Computed values

Calculations on TiO2(B) (space group C2/m) (-0.5% uniaxial strain along [010]) with Buckingham (force field) yield a volume of 11.9 Å^3/atom. As measured, unstrained TiO2 (P42/mnm) has a volume of 10.41 Å³/atom (diffraction). Calculations on Hf₂Si (dihafnium silicide) (space group #140) ((001) biaxial strain, ε = +2.4%) with DFT (PBEsol) (remark: without LO-TO splitting) yield a highest Γ-point phonon frequency of 359 cm-1. Calculations on CoCuGa₂ (space group #119) with r2SCAN meta-GGA yield an a-axis lattice constant of 3.528 Å, a lattice parameter c of 7.933 Å, a theoretical density of 8.807 g/cm3 and a mean distance to the closest neighbouring atom of 2.495 Å. With DFT (PBEsol), we obtain for K₂MgCdAs₂ (space group #115) a c33 of 42.97 GPa, a c44 of 14.04 GPa, a ν (Hill average) of 0.237, a polycrystalline longitudinal sound velocity of 3.774 km/s, a vt (polycrystal) of 2.215 km/s and a Debye temperature from elastic wave velocities of 245.0 K. With PET-MAD-S 1.6+D3(BJ) (machine-learned potential), we obtain for P8Se3S (space group Cm) a volume of 20.5 Å^3/atom. With B3LYP, we obtain for InGa₄AlN₆ (space group #156) a calculated direct band gap of 2.668 eV. Calculations on HfZr₂S₃Se₃ (space group #156) with rVV10 yield a c13 of 11.49 GPa, a c33 of 43.00 GPa, a c44 of 10.41 GPa and a ν (Hill average) of 0.241. With optB88-vdW, we obtain for Sn₇Ge₆Pb₃ (space group #6) (remark: doubtful: it includes the strain energy of another functional's geometry) a heat of formation of 0.11 eV atom⁻¹. Calculations on Tl₃NbO₄ (space group #44) (at a pressure of 2 GPa) with r2SCAN meta-GGA (remark: without LO-TO splitting) yield a highest Γ-point phonon frequency of 837 cm-1. Calculations on InAlBSb₃ (space group #156) with HSE06 hybrid DFT yield a heat of formation of 0.17 eV atom⁻¹. With DFT-LDA, we obtain for Al₄AsSb₃ (space group #115) (+2% [100] uniaxial strain) an E_strained − E_unstrained of 2.855 meV/atom and a σ (uniaxial, tension positive) of 1.669 GPa. With vdW-DF3-opt2, we obtain for HfO2 (space group Pa-3) a volume of 11.4 Å^3/atom. Experiment gives HfO2 (P21/c) a volume of 11.53 Å³/atom (diffraction). Calculations on HfZrRh₂P₂ (space group #160) with PET-MAD-S 1.6+D3(BJ) (machine-learned potential) yield a volume of 17.6 Å^3/atom. With SevenNet-0+D3(BJ) (machine-learned potential), we obtain for ZnSe2C2O6F6 (space group R-3) a volume of 13.8 Å^3/atom. Calculations on ScAsTe (space group #129) with MACE-MPA-0 (machine-learned potential) (remark: without LO-TO splitting) yield a highest Γ-point phonon frequency of 210 cm-1. With DFT (PBEsol), we obtain for GaAl₂P₃ (space group #44) ((001) biaxial strain, ε = +2%) a longest Al bond length in the first coordination shell of 2.384 Å and a strain perpendicular to the (001) plane of -2.023 %. Calculations on BaCaZn (space group #107) with HSE06 hybrid DFT (remark: doubtful: it includes the strain energy of another functional's geometry) yield a heat of formation of -0.09 eV atom⁻¹. Calculations on NiPtCuAl (space group Pmmm) with SCAN yield an average DOS within approximately ±0.2 eV of the Fermi level of 0.276 states/eV per atom. With SevenNet-l3i5 (machine-learned potential), we obtain for TaTi₂C₃ (space group #187) a heat of formation of -0.30 eV atom⁻¹. Calculations on PbSnS2 (space group P4/mmm) with TASK yield a calculated direct band gap of 0.244 eV. With r2SCAN meta-GGA, we obtain for YPdAgGe₂ (space group #119) a volume of 18.8 Å^3/atom. With PET-OMAD-S (machine-learned potential), we obtain for MgV₂S₂O₄ (space group #12) a vt (polycrystal) of 2.509 km/s and a Debye temperature from elastic wave velocities of 332.4 K. With r2SCAN+rVV10, we obtain for SiTe (silicon monotelluride) (space group #36) a calculated energy gap of 0.65 eV. In the lab, SiTe (amorphous) shows an optical gap of 1.24 eV (mobility edge to mobility edge transition, pump-probe reflectivity). Calculations on K₂Cd₂OSe₂ (space group #12) ((010) plane strained biaxially by +3%, remaining dimensions unchanged) with evGW@r2SCAN yield a calculated energy gap of 2.75 eV.